Cs3NaTe4 (cesium sodium telluride) in Immm, No. 71, -0.8% uniaxial strain parallel to [001] / DFT-r2SCAN / average volume per atom 49.8 Å^3/atom
ZrTa2C (zirconium tantalum carbide) in Cmmm, No. 65 / MACE-MPA-0 (machine-learned potential) / lowest Γ-point phonon frequency excluding acoustic modes (imaginary reported as negative) 77.00 cm^-1
Sc-Pt-Cu compound ScPtCu2 in P4/mmm, No. 123 / MN12-SX / DOS within ~0.2 eV of E_F 0.441 states/eV per atom / average v_F 6.141 10⁵ m/s
Ga7AlAs2Sb6 in Pm, No. 6, ε_biax = +2.4% in the (001) plane, all other strains zero / DFT (LDA) / strain energy 11.90 meV/atom / mean biaxial stress (tension positive) 2.847 GPa
Tl2ZnSnSe4 (thallium zinc tin selenide) in I-42m, No. 121 / SevenNet-0 (machine-learned potential) / enthalpy of formation -0.48 eV atom⁻¹
α-O, external pressure of 1.5 GPa / HSE06+D3 / distance from O to its farthest first-shell neighbor 1.208 Å / relative change in volume ΔV/V_0 -17.24 %
Cs4HClBr2 in P2/m, No. 10 / DFT-r2SCAN / average volume per atom 43.9 Å^3/atom
Cd2SnGeP3As in Pm, No. 6 / DFT-PBEsol / DOS within ~0.4 eV of E_F 0.184 states/eV per atom / ΔE relative to the P1 configuration 72.60 meV/atom
Co-Ag-Cu compound Co2Ag2Cu3 in I4mm, No. 107 / SOGGA / DOS within ~0.2 eV of E_F 0.911 states/eV per atom / spin polarisation near the Fermi level -69.13 % / maximum site-projected spin moment 1.822 μB
GdY3Ti4O12 (gadolinium yttrium titanium oxide) in Pm, No. 6 / SevenNet-0 (machine-learned potential) (remark: not the ground state) / enthalpy of formation -3.25 eV atom⁻¹
SnGe3Te4 in Pmmm / DFT-PBEsol / bulk modulus B_0 53 GPa; vs experiment: SnGe3Te4 (alloy, R3m): bulk modulus = 34 GPa (resonant ultrasound spectroscopy at room temperature)
Ti-Ru-Fe compound Ti4RuFe3 in I4/mmm, No. 139, -1.5% (001) biaxial strain / BLYP / DOS within ~0.4 eV of E_F 0.510 states/eV per atom
Ba6Bi3N2 (barium bismuth nitride) in I4/mmm, No. 139, +2% uniaxial strain parallel to [110] / HISS (remark: doubtful: it relaxed to a cell whose proportions differ from the given one's by over 8%) / average volume per atom 37.8 Å^3/atom
gamma-TiAl in P4/mmm, No. 123 / rev-vdW-DF2 / DOS within ~0.2 eV of E_F 0.913 states/eV per atom / average v_F 3.657 10⁵ m/s / modulus of rigidity (Hill average) 68.06 GPa / polycrystalline Young's modulus (Hill) 171.0 GPa / C11 198.9 GPa / C12 63.77 GPa; vs experiment: TiAl (γ, P4/mmm): shear modulus = 75.7 GPa (298 K), Young's modulus = 175 GPa
Ni2CoGaO6 (nickel cobalt gallium oxide) in R3, No. 146, ε_biax = +3% in the (0001) plane, all other strains zero / DFT-PBEsol / net magnetic moment μ 0.20 μB per atom
KNaMnH6 (potassium sodium manganese hydride) in P4/nmm, No. 129 / DFT-HSE06 / maximum site-projected spin moment 3.215 μB